First-principles data

Ni3Fe in I4/mmm, on the lattice of Ni3Sn by DFT-PBEsol -> magnetic moment 1.21 μB/atom [lab value: unstrained Ni3Fe (Cu3Au type, Pm-3m): saturation moment per atom 1.2 μB (ordered, approximate)]
VMn2Si in P4/mmm, +1.5% biaxial strain parallel to (001) by PBEsol+SOC -> magnetic moment 0.21 μB/atom
HfTiGe in P-62m, -1% uniaxial strain along [11-20] by DFT-r2SCAN -> density of states within about 0.2 eV of the Fermi level 0.496 states/eV per atom, energy relative to the unstrained cell 1.271 meV/atom, uniaxial stress, positive in tension -2.174 GPa
TaRu8 in I4/mmm by SevenNet-0 (machine-learned potential) -> lowest optical phonon at the zone centre (negative if imaginary) -114.0 cm⁻¹
B8 MgTe by DFT (LDA) -> hole mass (harmonic mean over directions) 0.281 m_e
Zn3Al2Se6 in R3 by MACE-MPA-0 (machine-learned potential) -> elastic constant C44 22.41 GPa, Poisson's ratio (Hill average) 0.276, longitudinal speed of sound in a polycrystal 4.211 km/s, transverse speed of sound in a polycrystal 2.343 km/s, elastic Debye temperature 266.2 K
AgInSn in F-43m, at the lattice parameters of CuInSn by PET-OMat-S (machine-learned potential) -> shear modulus (Hill average) 13.68 GPa, Young's modulus (Hill average) 39.52 GPa, elastic constant C11 134.2 GPa, elastic constant C12 110.5 GPa, elastic constant C44 15.06 GPa, Poisson's ratio (Hill average) 0.444
GeSc2Te4 in R3m by SevenNet-l3i5 (machine-learned potential) (remark: doubtful: it includes the strain energy of another functional's geometry) -> formation energy -0.86 eV/atom
Co2AuCu2In in P3m1, at 16 gigapascals by DFT-PBEsol -> magnetic moment 0.29 μB/atom
AgPtB in P-3m1, uniaxial strain ε = -3% along [11-20] by HSE12s -> computed band gap 0.00 eV
Nb3AlN in Cmcm by DFT-r2SCAN -> elastic Debye temperature 491.2 K
PbMn2STe2 in Imm2 by DFT-HSE06 (remark: not the ground state) -> largest spin moment on one atom 4.518 μB
V2GaC in P63/mmc, -1% biaxial strain in the (0001) plane by CHGNet 0.3.0 (machine-learned potential) -> volume 12.0 Å³/atom
ZrMn6GaSn5 in P-6m2 by PBEsol+DMFT -> largest lasting moment of a d shell in the paramagnet 3.029 μB, largest instantaneous moment of a d shell 3.319 μB
Cr4Mo3 in C2/m, +2.25% biaxial strain parallel to (001) by AM05 -> reflectance at 589 nm 65.92 %, refractive index at 589 nm 3.871, extinction coefficient at 589 nm 4.660, refractive index at 193 nm 0.722, extinction coefficient at 193 nm 2.751
β-WB in Cmcm, uniaxial strain ε = +1.6% along [010] by DFT-r2SCAN -> volume 10.4 Å³/atom [lab value: unstrained WB (I41/amd): volume 10.27 Å³/atom (diffraction)]
Hf3B2N in P-3m1, uniaxial strain ε = -2.4% along [0001] by AM05 -> density of states within about 0.2 eV of the Fermi level 0.256 states/eV per atom
GeSi5 in P3m1, uniaxial strain ε = -2.4% along [11-20] by DFT-PBEsol -> volume 20.1 Å³/atom
ZnSiN2 in R3m by PET-MAD-S 1.6 (machine-learned potential) -> bulk modulus 186 GPa
BaCa2Sc4O9 in R-3m by DFT-r2SCAN -> electron effective mass 0.69 m_e
Sc4Bi3Se in Cmmm, at 1.5 gigapascals by DFT-PBEsol -> volume 24.1 Å³/atom
IrAl2 in Fm-3m, uniaxial strain ε = -2% along [111] by CHGNet 0.3.0 (machine-learned potential) -> energy relative to the unstrained cell 0.652 meV/atom, uniaxial stress, positive in tension -0.666 GPa
HfPtTe4 in C2/m by rev-vdW-DF2 -> computed band gap 0.00 eV
ZrPt4Se8Te2 in P3m1, at the lattice parameters of VPt4Se8Te2 by rVV10 -> density of states within about 0.4 eV of the Fermi level 0.316 states/eV per atom, shear modulus (Hill average) 31.46 GPa, Young's modulus (Hill average) 80.33 GPa, elastic constant C11 146.7 GPa, elastic constant C12 50.30 GPa, elastic constant C13 38.63 GPa
Zn3Al4Ga in R-3m, +3.6% shear strain between [1-100] and [11-20] by optB88-vdW -> density of states within about 0.2 eV of the Fermi level 0.334 states/eV per atom, energy relative to the unstrained cell 1.592 meV/atom, shear stress 0.686 GPa
Sc6YInAl4N12 in Cm by DFT-r2SCAN -> volume 13.4 Å³/atom
C6H6IP in P21/m by r²SCAN+D3(BJ) -> electron effective mass 1.32 m_e
Ta5AgIn4 in P4/mmm, at 8 gigapascals by DFT-PBEsol -> volume 17.7 Å³/atom
R-Nb2O5 in C2/m, -1.5% biaxial strain in the (100) plane by DFT-PBEsol -> hole mass (harmonic mean over directions) 1.925 m_e, energy relative to the unstrained cell 4.960 meV/atom, mean in-plane stress, positive in tension -3.940 GPa
Cu2Nb2O7 in C2/m by DFT-HSE06 -> formation energy -2.00 eV/atom
WCr4Mo2 in R-3m by DFT-r2SCAN -> density 10.42 g/cm³, mean distance to the nearest neighbour 2.541 Å, lattice constant a 4.225 Å, lattice constant c 18.05 Å, mean distance from the W site to its 8 nearest neighbours 2.602 Å
SrMgCu4Sn2 in R-3m by SevenNet-l3i5 (machine-learned potential) -> formation energy -0.19 eV/atom